Simulation summary

crystal	symmetry	system	method	remark	result	observed
Ga8SSe5Te2	P1, No. 1	substitutional bismuth on the tellurium site (Bi_Te) (site 2 of 2), 1 in every 4 substituted	vdW-DF-cx	doubtful: it includes the strain energy of another functional's geometry	substitution energy 1.09 eV	-
Ga5In3S4Se4	P3m1, No. 156	substitutional tellurium on the selenium site (Te_Se) (site 2 of 4), 1 in every 12 substituted	r2SCAN+D3(BJ)	-	lattice constant a 3.770 Å; mean distance from the doped site to its 3 nearest neighbours 2.758 Å; change in volume per atom 1.147 %	-
AlHf6Mo	I4/mmm, No. 139	(100) facet, slab thickness = 9.0 Å	HSE06	-	theoretical band gap 0.00 eV	-
Ca5LaN4	C2/m, No. 12	(010) facet, slab thickness = 3.6 Å	WC	-	work function 0.72 eV	-
Br5K2Ni	P4/mmm, No. 123	substitutional selenium on the bromine site (Se_Br) (5-fold site), 1 in every 20 substituted	PBEsol	doubtful	net spin moment of the cell 0.649 μB	-
In2W3O12	Pbcn	-	AM05	-	volume 19.1 Å³ per atom	volume 18.38 Å³/atom (diffraction)
MnFe7	Cmmm	(100) surface, 6.9 Å film	HSE06	-	density of states within about 0.2 eV of the Fermi level 0.323 states/eV per atom; spin polarisation near the Fermi level -6.74 %; largest spin moment on one atom 4.152 μB	-
Ga9Mn2Zn	P1, No. 1	distant dopant pair	PBEsol	-	density of states within about 0.4 eV of the Fermi level 0.641 states/eV per atom; spin polarisation near the Fermi level -17.40 %; net spin moment of the cell 6.107 μB; largest spin moment on one atom 1.701 μB; interaction energy of the pair (negative for attraction) 0.026 eV	-
SnCd3Se4	I-42m	-	r2SCAN	-	hole mass (harmonic mean over directions) 0.767 m_e	-
K2LiGaAs2	Cmce	(110) surface, 9.6 Å film	GAM	doubtful: it includes the strain energy of another functional's geometry	surface energy 0.31 J/m²	-
CrMn2Ni	Fm-3m, No. 225	substitutional niobium on the chromium site (Nb_Cr), 1 in every 8 substituted	PBEsol	doubtful	lattice constant a 5.679 Å; mean distance from the doped site to its 8 nearest neighbours 2.516 Å; change in volume per atom 1.883 %	-
β-distrontium silicate	P21/c, No. 14	substitutional gallium on the silicon site (Ga_Si), 1 in every 4 substituted	DSH	doubtful	theoretical widest gap near the Fermi level 4.597 eV	-
LaPd2Sn2	C2/m, No. 12	(010) facet, slab thickness = 13.6 Å	HSE06	-	theoretical band gap 0.00 eV	-
Al3Au4	I4/mmm, No. 139	(110) facet, slab thickness = 12.2 Å	PBEsol	-	work function 4.73 eV	-
D019 SnTi3	P63/mmc, No. 194	substitutional aluminum on the tin site (Al_Sn), 1 in every 6 substituted	PBEsol	-	substitution energy 0.31 eV	-
Fe2Ge2Y	I4/mmm, No. 139	-	HISS	-	theoretical band gap 0.00 eV	band gap 0 eV (ThCr2Si2 type, a metal, no gap)
PtPd12Bi3	P4/mmm	neutral Pt-on-Bi antisite (site 2 of 2), 32-atom cell	r2SCAN+SOC	-	density of states within about 0.4 eV of the Fermi level 0.851 states/eV per atom	-
Mg2Pb3S3Se2	R3m, No. 160	-	PBEsol	-	volume 23.5 Å³ per atom	-
Al2MoRu3	P4/mmm, No. 123	-	PET-OMAD-S (machine-learned potential)	-	energy of formation -0.46 eV per atom	-
S6Se2Sn3Zr	P3m1, No. 156	substitutional tellurium on the selenium site (Te_Se) (next to 3 Zr), 1 in every 6 substituted	r2SCAN+D3(BJ)	-	substitution energy 0.89 eV	-
AlAs4Ga2In	Pm, No. 6	-	HSE06@PBE	-	theoretical widest gap near the Fermi level 0.980 eV; theoretical gap between filled and empty levels 0.980 eV	-
O4Pb2Sn	P1, No. 1	-	LDA	-	energy of formation -1.45 eV per atom	-
BaSb2Zn2	Pnma, No. 62	(010) facet, slab thickness = 6.7 Å	HSE06	-	ionization potential 4.20 eV	-
AlMn2Si	I4/mmm, No. 139	(100) facet, slab thickness = 3.7 Å	AM05	doubtful	density of states within about 0.2 eV of the Fermi level 1.036 states/eV per atom; spin polarisation near the Fermi level -40.55 %	-
CdPb3S2Te2	Pm, No. 6	substitutional silver on the cadmium site (Ag_Cd), 1 in every 4 substituted	PBEsol	doubtful	substitution energy 0.96 eV	-
AsCeORu	P4/nmm, No. 129	-	LDA	doubtful: it includes the strain energy of another functional's geometry	energy of formation -1.99 eV per atom	-
MoNb	Pm-3m, No. 221	-	WC	doubtful: it includes the strain energy of another functional's geometry	energy of formation -0.13 eV per atom	-
Au2Nb	P6/mmm, No. 191	substitutional zinc on the gold site (Zn_Au), 1 in every 18 substituted	PBEsol	-	substitution energy 0.04 eV	-
rock-salt GaAs	Fm-3m	-	PBEsol	-	theoretical band gap 0.00 eV	GaAs (zincblende, F-43m): band gap 1.43 eV
Cs3K2AuAs2	R-3m	neutral Au-on-As antisite, 32-atom cell, from the pure elements	PBEsol	-	defect formation energy 1.89 eV	-
La3ScSn12	P4/mmm	neutral N interstitial, 32-atom cell, from the pure elements	r2SCAN+SOC	doubtful: it includes the strain energy of another functional's geometry	defect formation energy 0.22 eV	-
Al3CoHf2Ni2Zr	Amm2, No. 38	-	PBEsol	-	density of states within about 0.4 eV of the Fermi level 0.666 states/eV per atom; highest zone-centre vibration of the computed cell 340.8 cm⁻¹; energy of mixing from Zr3CoNi2Al3 and Hf3CoNi2Al3 in the P-62m structure 0.092 meV/atom	-